Calculated properties

Within SevenNet-0 (machine-learned potential), HfMo2 in Fd-3m (-0.5% uniaxial strain along [110]) is found to have a volume of 18.2 Å³ per atom. Experiment gives unstrained HfMo2 (Fd-3m) a volume of 18.13 Å³/atom (diffraction). L10 NiCu in P4/mmm was studied in revPBE, where its lowest optical phonon at the zone centre (negative if imaginary) equals 182.7 cm⁻¹. Within MACE-MPA-0 (machine-learned potential), trigonal Nb3CN2 in P-3m1 is found to have a volume of 11.1 Å³ per atom. tetragonal InSb in P4/mmm was studied in MACE-MPA-0 (machine-learned potential), where its volume equals 28.0 Å³ per atom. Measurements on InSb (F-43m) find a volume of 33.85 Å³/atom (diffraction). trigonal Al3B5N8 in P3m1 was studied in r²SCAN+rVV10, where its density of states within about 0.4 eV of the Fermi level equals 0.157 states/eV per atom. Within GGA-PBE, hexagonal delafossite CuScO2 (at 3 GPa) is found to have a mean electron mass of 1.07 electron masses. cubic NbYBa2O6 in Fm-3m (-1.5% biaxial strain in the (110) plane) was studied in GGA-PBE, where its lowest optical phonon at the zone centre (negative if imaginary) equals -104.6 cm⁻¹, its mean electronic relative permittivity equals 4.806 and its long-wavelength refractive index (mean over directions) equals 2.192. Within GGA-PBE, hexagonal ZrSiC2 in P63mc is found to have a computed band gap of 0.74 eV. A 2D form of HgSiCSe (+3% biaxial strain in its plane) was studied in SCAN, where its density of states within about 0.2 eV of the Fermi level equals 0.316 states/eV per atom. PdIn in Pm-3m (+2% biaxial strain in the (001) plane) was studied in PET-MAD-S 1.6 (machine-learned potential), where its lowest optical phonon at the zone centre (negative if imaginary) equals 125.0 cm⁻¹. SiO2 in P6222 (+2% uniaxial strain along [0001]) was studied in PET-OMAD-S (machine-learned potential), where its energy relative to the unstrained cell equals 1.710 meV/atom and its uniaxial stress, positive in tension equals 2.003 GPa. Within GGA-PBE, rhombohedral AgKBrI in R3m is found to have a hole mass (harmonic mean over directions) of 0.880 m_e. monoclinic HfSi3O8 in C2 (+0.8% uniaxial strain along [001]) was studied in GGA-PBE, where its mean electron mass equals 0.62 electron masses. monoclinic Hf4S5Te3 in Pm was studied in PBE+D3(BJ), where its volume equals 24.6 Å³ per atom. trigonal SnSi11 in P3m1 was studied in MACE-MPA-0 (machine-learned potential), where its elastic constant C44 equals 35.61 GPa, its Poisson's ratio (Hill average) equals 0.272, its Vickers hardness (empirical estimate) equals 6.493 GPa, its longitudinal speed of sound in a polycrystal equals 7.085 km/s, its transverse speed of sound in a polycrystal equals 3.966 km/s and its elastic Debye temperature equals 471.6 K. monoclinic Sc2BN3 in C2/m was studied in PET-OMAD-S (machine-learned potential), where its lowest optical phonon at the zone centre (negative if imaginary) equals -463.1 cm⁻¹.